DFT results

tetragonal ordered K0.5Na0.5MgBi in P4mm / vdW-DF2 (remark: without LO-TO splitting) / highest optical phonon frequency at Γ 239 cm^-1
BaCo2C2 in I4/mmm / AM05 (remark: without LO-TO splitting) / highest optical phonon frequency at Γ 623 cm^-1
tetragonal AlPSe4 in I-4 / PET-OMAD-S (machine-learned potential) (remark: without LO-TO splitting) / highest optical phonon frequency at Γ 419 cm^-1
monoclinic ordered HgS0.25Se0.5Te0.25 in P2/m / DFT (PBEsol) (remark: without LO-TO splitting) / highest optical phonon frequency at Γ 176 cm^-1
Cs2KCo3Se6 in C2/m, -2.4% biaxial strain in the (100) plane / DFT (PBEsol) (remark: without LO-TO splitting) / highest optical phonon frequency at Γ 273 cm^-1
PdNi2Zn in P4/mmm / HSE03 (remark: without LO-TO splitting) / highest optical phonon frequency at Γ 231 cm^-1
TaAg2Cu3 in P4mm, at 8 GPa / EAM (force field) (remark: doubtful: it relaxed to a cell whose proportions differ from the given one's by over 8%; without LO-TO splitting) / highest optical phonon frequency at Γ 249 cm^-1
trigonal ordered WS1.25Se0.75 in P3m1, at a pressure of 0.5 GPa / GFN1-xTB (tight binding) (remark: doubtful: it relaxed to a cell whose proportions differ from the given one's by over 8%; without LO-TO splitting) / highest optical phonon frequency at Γ 446 cm^-1
cubic Mn3ZnC in Pm-3m / MACE-MPA-0 (machine-learned potential) (remark: without LO-TO splitting) / highest optical phonon frequency at Γ 568 cm^-1
tetragonal LaAgSb2 in P4/nmm / PET-OMat-S (machine-learned potential) (remark: without LO-TO splitting) / highest optical phonon frequency at Γ 144 cm^-1 [measured: highest zone-centre phonon = 151 cm⁻¹ (single crystal, 295 K, Raman)]
2H-gallium arsenide, [0001], [11-20] shear strain component = +2.25% / DFT (r2SCAN) (remark: without LO-TO splitting) / highest optical phonon frequency at Γ 266 cm^-1 [measured: GaAs (P63mc): highest zone-centre phonon = 267 cm⁻¹ (nanostructure, Raman scattering at room temperature)]
tetragonal FePt2Ni in P4/mmm, -2.25% [001] uniaxial strain / MACE-MPA-0 (machine-learned potential) (remark: without LO-TO splitting) / highest optical phonon frequency at Γ 216 cm^-1